With r2SCAN meta-GGA, we obtain for LaOs3IrSb12 (R-3) a shear modulus of 73 GPa and an E of 179 GPa.
With r2SCAN, with independent particles, we obtain for the iridium germanide IrGe (#62) a film extinction coefficient at 193 nm of 2.48, a thin-film refractive index (n) at λ = 193 nm of 2.50 and an absorber thickness for OD = 3 at λ = 193 nm of 41 nm.
Calculations on magnesium gallium selenide(103) (#82) with r2SCAN+rVV10 yield a specific surface energy of 0.67 J m-2.
Calculations on Si5As2(001) (#12) with r2SCAN meta-GGA yield a specific surface energy of 0.75 J m-2.
With r2SCAN meta-GGA, we obtain for lanthanum oxyselenide (#139) a net magnetization of 0.00 μB per atom.
With r2SCAN meta-GGA, we obtain for V2Mo intermetallic (#164) (spin-unpolarized) a D_calc of 7.82 g/cm3, an atomisation energy per atom of 5.09 eV per atom and a DOS at EF of 1.061 per eV per atom.
With r2SCAN meta-GGA, we obtain for RaVO3 (P63/mmc) a shear modulus of 71 GPa and an E of 181 GPa.
Calculations on the (10-1) surface of In2Ga3O7 (C2/m) with r2SCAN meta-GGA yield an ionization potential of 5.73 eV.
With DD-r2SCANH with spin-orbit coupling, we obtain for the thallium vanadium oxide Tl5VO5 (#1) a calculated energy gap of 2.20 eV.
With r2SCAN meta-GGA, we obtain for the (100) face of lithium aluminum silicide LiAlSi (#216) a specific surface energy of 0.71 J m-2.
Calculations on Ga2O2NCl5 (#2) with r2SCAN+rVV10 yield a D_calc of 2.44 g/cm3, an E_compound − E_competing phases of 16 meV per atom and an atomisation energy per atom of 3.44 eV per atom.
Calculations on Mn3GeO8 (#65) with r2SCAN meta-GGA yield a Debye average elastic wave velocity (vm) of 5.35 km/s, a fastest elastic wave speed in any crystal direction of 10.04 km/s, a lowest elastic wave velocity along any direction of 2.73 km/s, a polycrystalline acoustic impedance of 48.6 MRayl and an amorphous limit of the lattice thermal conductivity at room temperature from the Cahill model of 1.62 W/mK.
With r2SCAN meta-GGA, we obtain for the potassium gold sulfide KAuS (#63) a high-frequency dielectric constant ε∞ (r2SCAN) of 4.34.
Calculations on Li2PtIn (P4/nmm) with r2SCAN meta-GGA yield an average interband ε2 from 800 to 2500 nm of 33.1, an average C_abs/V of a small sphere in water (λ = 700–1350 nm) of 3.7 μm² per μm³ and an average C_abs/V of a small sphere in water (λ = 400–700 nm) of 24.2 μm² per μm³.
Calculations on bismuth oxytelluride (#164) with r2SCAN meta-GGA yield a calculated energy gap of 0.90 eV.
With r2SCAN meta-GGA, we obtain for the magnesium aluminum boride MgAlB6 (#64) a D_calc of 2.49 g/cm3, an E_compound − E_competing phases of 188 meV per atom and an atomisation energy per atom of 5.28 eV per atom.
With r2SCAN meta-GGA, we obtain for the potassium magnesium telluride K2MgTe2 (#36) an ε∞ of 4.15.
With Boltzmann equation in PET-MAD, on a structure that the potential relaxed and DFT didn't, with Co's mass set to 27, we obtain for CoAl5(BO3)6 (#147) (temperature: 300, mass of: Co, mass: 27.0) a MLP-BTE ratio of four-phonon to total scattering for heat-conducting modes at room temperature, with the mass of one atomic species altered of 2.4 %, a phonon mean free path at 50% cumulative lattice thermal conductivity at room temperature (BTE, machine-learning potential, one element's mass changed) of 44.1 nm, a κL along a at room temperature (MLIP + BTE, one element's mass changed) of 37.66 W/mK, a κph,b (300 K, BTE with an ML potential, modified mass for one atomic species) of 37.66 W/mK and a lattice thermal conductivity along the c axis at room temperature (BTE, machine-learning potential) with the atomic mass of one element changed of 37.36 W/mK.
Calculations on Pr2Dy2Bi2O8BrCl (#99) with HSE06 hybrid DFT yield a formation energy from the elements of -2.68 eV per atom.
With r2SCAN meta-GGA, we obtain for Rb2NaTlZn6O8 (#4) a volume per atom of 15.3 A^3/atom.
With r2SCAN meta-GGA, we obtain for Cu3Al intermetallic (#139) a transport spin polarization (negative if minority spins dominate) of 0.00 %, a lowest Drude plasma frequency in any crystal direction of 8.28 eV, a maximum directional plasma frequency ωp,max of 8.91 eV, a ρλ figure of merit of 7.2 10⁻¹⁶ Ω m², a best-axis ρλ product of 7.2 10⁻¹⁶ Ω m² and a ρλ along the worst axis of 7.3 10⁻¹⁶ Ω m².
Calculations on chromium monotelluride (#166) with r2SCAN meta-GGA yield a volume per atom of 23.7 A^3/atom. In experiments on CrTe (P63/mmc), the volume is 21.31 Å³/atom (diffraction).
Calculations on the lithium copper arsenide LiCuAs (#216) with r2SCAN meta-GGA yield a r2SCAN electron-phonon resistivity at room temperature in the lowest-resistivity direction of 10.07 μΩ cm, a resistivity anisotropy ρ_max/ρ_min (r2SCAN) of 1.00, a phonon-limited resistivity at 77 K from the Ziman formula (r2SCAN) of 1.46 μΩ cm, a temperature coefficient of the phonon-limited resistivity at room temperature in r2SCAN of 0.370 % per K, a Drude momentum relaxation time at room temperature calculated with r²SCAN of 10.9 fs and a r2SCAN plasma frequency of 6.68 eV.
With r2SCAN meta-GGA, we obtain for the (021) surface of MnCo3 (Cmmm) a work function of 4.22 eV.
With HSEsol, we obtain for Cu2Hg3Ga2S2Cl6 (P-1) an ε∞ of 4.32, a frequency of the lowest Γ-point optical mode of 26 cm⁻¹ and a frequency of the highest optical mode at the Γ point (LO–TO splitting included) of 414 cm⁻¹.
Calculations on La2Si2As2P3H (#4) with HSE06 hybrid DFT yield a calculated energy gap of 0.88 eV.
With r2SCAN meta-GGA, we obtain for ScHfTe3 (P3m1) a net magnetization of 0.00 μB per atom.
With r2SCAN meta-GGA, we obtain for KInSiTe4 (#23) a formation energy from the elements of -0.56 eV per atom.
With HSE06 hybrid DFT, we obtain for the gallium rhodium oxide Ga3Rh5O12 (#146) a calculated energy gap of 2.96 eV.
Calculations on Ca2TlIn (Fm-3m) (spin-orbit: if heavy) with Eliashberg theory (on r2SCAN's linear response, with PBEsol's spin-orbit correction) yield a r2SCAN superconducting transition temperature from isotropic Eliashberg theory including any spin-orbit correction of 0.8 K, an anisotropic Migdal–Eliashberg critical temperature Tc (r²SCAN, SOC-corrected where applicable) of 0.8 K, an electron-phonon coupling strength of 0.56, an α²F-weighted log-average phonon energy from r2SCAN, including any correction for SOC of 6.4 meV, a Sommerfeld constant from r2SCAN with any spin-orbit coupling correction included of 6.79 mJ/(mol K²) and a clean-limit λL (r2SCAN, SOC-corrected where applicable) of 43 nm.
With r2SCAN meta-GGA, we obtain for Na2SnGeS3(201) (#8) a specific surface energy of 0.30 J m-2.
Calculations on Ta2Se (C2/m) with r2SCAN meta-GGA yield a resistivity ρ at 300 K of 88.5 μΩ cm.